PBEsol predicts that scandium indium aluminum nitride (ScInAl<sub>2</sub>N<sub>4</sub>) [P3m1] has a static relative permittivity of 11.3.
PBEsol gives SnCd<sub>3</sub>Se<sub>2</sub>Te<sub>2</sub> [C2/m] (remark: doubtful) a density of electronic states g(E) within roughly 0.2 eV on either side of the Fermi level of 0.140 states/eV per atom.
PET-MAD-S 1.6 (machine-learned potential) predicts that chalcopyrite silver indium telluride has a bulk modulus B<sub>0</sub> of 40 GPa. In experiments on it, the bulk modulus is 29.6 GPa (chalcopyrite).
GFN1-xTB (tight binding) gives In<sub>4</sub>AlGa<sub>3</sub>N<sub>7</sub>P [Pm] (+4.5% biaxial strain in the (001) plane, other dimensions held) a strain energy of 33.28 meV per atom and a mean biaxial stress (tension positive) of 6.785 GPa.
vdW-DF-C09 predicts that marcasite-type ruthenium diantimonide (+1.2% biaxial strain in the (001) plane) has a mean atomic volume of 22.0 Å³/atom. Measurements on unstrained RuSb2 (Pnnm) find a volume of 21.05 Å³/atom (diffraction).
LDA predicts that zinc indium gallium oxide (Zn<sub>3</sub>InGaO<sub>6</sub>) [R3m] has a hole effective mass (harmonic mean over directions) of 1.005 m_e.
PET-MAD-S 1.6 (machine-learned potential) predicts that Ga<sub>2</sub>AlNAs<sub>2</sub> [I-4m2] has a C44 of 62.98 GPa, a polycrystalline Poisson's ratio ν (Hill average) of 0.261, an empirical Vickers hardness estimate of 7.825 GPa, a longitudinal wave velocity of the polycrystalline aggregate of 5.690 km/s, a polycrystalline shear wave velocity of 3.234 km/s and an elastic Debye temperature θ<sub>D</sub> of 405.1 K.
r2SCAN gives a free-standing 2D crystal of Mo<sub>2</sub>S<sub>3</sub>Te (-1.5% biaxial strain in its plane) a calculated energy gap of 1.59 eV.
r²SCAN+rVV10 predicts that tungsten molybdenum sulfide (WMoS<sub>4</sub>) [P-6m2] (at 4.5 GPa) has a mean atomic volume of 16.9 Å³/atom.
MACE-MPA-0+D3(BJ) (machine-learned potential) gives BiSbTe<sub>3</sub> [P2<sub>1</sub>/m] (+1% biaxial strain in the (001) plane) a mean atomic volume of 33.0 Å³/atom.
AM05 gives magnesium zinc oxide (MgZn<sub>2</sub>O<sub>3</sub>) [Cmc2<sub>1</sub>] a calculated direct gap E<sub>g</sub>,dir of 1.742 eV. Experiment gives MgZn2O3 (alloy, P63mc) a band gap of 3.99 eV (film, optical transmission).
PET-OMAD-S (machine-learned potential) gives lead zirconium niobium oxide (Pb<sub>2</sub>ZrNbO<sub>6</sub>) [P4/mmm] (+3% uniaxial strain along [001]) a mean atomic volume of 13.9 Å³/atom.
PBE predicts that cadmium manganese telluride (CdMn<sub>3</sub>Te<sub>4</sub>) [P-3m1] (+1% uniaxial strain along [11-20]) (remark: not the ground state) has a density of electronic states g(E) within roughly 0.2 eV on either side of the Fermi level of 0.568 states/eV per atom, a degree of spin polarisation around E<sub>F</sub> of 17.95 %, a maximum local spin moment of 3.988 μB, a strain energy of 0.271 meV per atom and a stress along the uniaxial loading direction (positive for tension) of 0.416 GPa.
r2SCAN gives cesium chromium oxide (Cs<sub>3</sub>CrO<sub>3</sub>) [P2<sub>1</sub>3] a maximum local spin moment of 2.690 μB.
PET-OMAD-S+D3(BJ) (machine-learned potential) gives indium gallium sulfide (InGaS<sub>2</sub>) [P3m1] a formation energy from the elements of -0.63 eV/atom.
HSE06@PBE predicts that a free-standing 2D crystal of tungsten molybdenum oxide (WMoO<sub>6</sub>) (+4.5% biaxial strain in its plane) has a calculated energy gap of 3.78 eV.
PBE+U predicts that lithium copper cobalt oxide (LiCuCoO<sub>2</sub>) [Pnma] has a lattice constant a of 5.884 Å, a b of 2.955 Å and a c lattice constant of 12.03 Å.
r²SCAN+rVV10 predicts that hafnium ditelluride (HfTe<sub>2</sub>) [P-3m1] has a mean atomic volume of 30.9 Å³/atom.
HSE06@PBE predicts that beta-Y2Si2O7 [C2/m] (-3% biaxial strain in the (100) plane) has a calculated energy gap of 6.46 eV.
r²SCAN+D3(BJ) gives WMo<sub>3</sub>S<sub>6</sub>Se<sub>2</sub> [Pm] (-0.5% uniaxial strain along [010]) a maximum first-shell Se–neighbour separation r<sub>max</sub> of 2.530 Å and a mean lateral strain ε<sub>lat</sub> of 0.095 %.
PBEsol predicts that Ti<sub>2</sub>N<sub>2</sub>O [Cmc2<sub>1</sub>] (remark: without LO-TO splitting) has a highest-frequency Γ mode without LO–TO splitting of 871 cm-1.
PBE gives scandium aluminate (ScAlO<sub>3</sub>) [I4/mcm] an electron effective mass of 1.26 m_e.
RPBE gives zirconium titanium tantalum silicide (ZrTiTa<sub>4</sub>Si<sub>12</sub>) [P2] (remark: doubtful: it includes the strain energy of another functional's geometry) a formation energy from the elements of -0.47 eV/atom.
PBEsol predicts that Hf<sub>4</sub>AuAgAl<sub>6</sub> intermetallic [C2/m] (+1% biaxial strain in the (001) plane) has a strain energy of 2.893 meV per atom and a mean biaxial stress (tension positive) of 2.745 GPa.